First-principles data

* bismuth phosphate in Cmcm, biaxially strained by +2.25% in the (010) plane: PET-OMat-S (machine-learned potential) V/N 14.4 Å³/atom; vs observed: unstrained BiPO4 (P21/m): volume 13.44 Å³/atom (diffraction)
* ruthenium dioxide in P42/mnm: DFT (PBEsol) V/N 10.2 Å³/atom; vs observed: volume 10.46 Å³/atom (diffraction)
* ZrPtGe in F-43m: DFT (PBE) V/N 19.9 Å³/atom; vs observed: ZrPtGe (Pnma): volume 16.91 Å³/atom (295 K, diffraction)
* Zn3Ge3As4F4 in Imm2: DFT (PBE) V/N 21.2 Å³/atom
* Na2Ba2H3F3 in P-4m2: DFT (PBEsol) V/N 14.8 Å³/atom
* β-indium monoselenide: PBE+D3(BJ) V/N 29.5 Å³/atom
* ScIn3O6 in P-3m1, +1.6% strain applied along the [11-20] axis: DFT (PBE) V/N 13.7 Å³/atom
* Ru3IrCo3 in P3m1, -2% strain applied along the [0001] axis: DFT (PBE) V/N 12.7 Å³/atom
* TiW3C2N2 in P3m1, -0.8% uniaxial strain along [1-100]: PET-OMAD-S (machine-learned potential) V/N 10.1 Å³/atom
* Cu8O2SeS in F-43m: DFT (PBEsol) V/N 16.3 Å³/atom
* ordered WS0.25Se1.75 in P3m1, -1% strain applied along the [11-20] axis: MACE-MPA-0+D3(BJ) (machine-learned potential) V/N 20.2 Å³/atom
* CZTS in I-42m, -2% strain applied along the [001] axis: MACE-MPA-0 (machine-learned potential) V/N 20.3 Å³/atom; vs observed: unstrained Cu2ZnSnS4 (I-4): volume 20.02 Å³/atom (293 K, diffraction)